Simulation summary

GGA-PBE predicts that Rb2KFeF6 (space group Fm-3m) has a V/N of 18 Å3/atom. In experiments on it, the volume is 17.44 Å³/atom (293 K, diffraction).
r²SCAN predicts that VMnOsSi (space group F-43m) has a V/N of 12 Å3/atom.
r²SCAN+U predicts that Mg3Ni2Al2O8 (space group C2/m) has a V/N of 9 Å3/atom.
HSE predicts that Hg2TeI2 (space group Cc) has a V/N of 41 Å3/atom.
r²SCAN gives Ba2OSe (space group R-3m) a V/N of 28 Å3/atom.
r²SCAN+D4 predicts that C2N4TeS (space group P21) has a V/N of 16 Å3/atom.
r²SCAN predicts that Ga2TeS2 (space group I41md) has a V/N of 26 Å3/atom.
r²SCAN gives hexagonal CoNiP (space group P-62m) a V/N of 11 Å3/atom.
HSE06+D3 predicts that In2SbAs (space group I-42d) has a V/N of 30 Å3/atom.
GGA-PBE predicts that Ta2CN2 (space group Cmcm) has a V/N of 11 Å3/atom.
r²SCAN+rVV10 predicts that NaTl2VSe4 (space group I-4) has a V/N of 30 Å3/atom.
r²SCAN gives CsSiCl3 (space group R3m) a V/N of 33 Å3/atom.
r²SCAN+D4 gives N2S3Cl2 (space group P21) a V/N of 22 Å3/atom.
GGA-PBE predicts that LiAuS (space group P42/ncm) has a V/N of 19 Å3/atom. When LiAuS (Fddd) is measured, the volume is 18.69 Å³/atom (153 K, diffraction).
r²SCAN predicts that Rb3AuBrF3 (space group P3m1) has a V/N of 27 Å3/atom.
r²SCAN+U predicts that Ba4Co3O9 (space group Cm) has a V/N of 14 Å3/atom.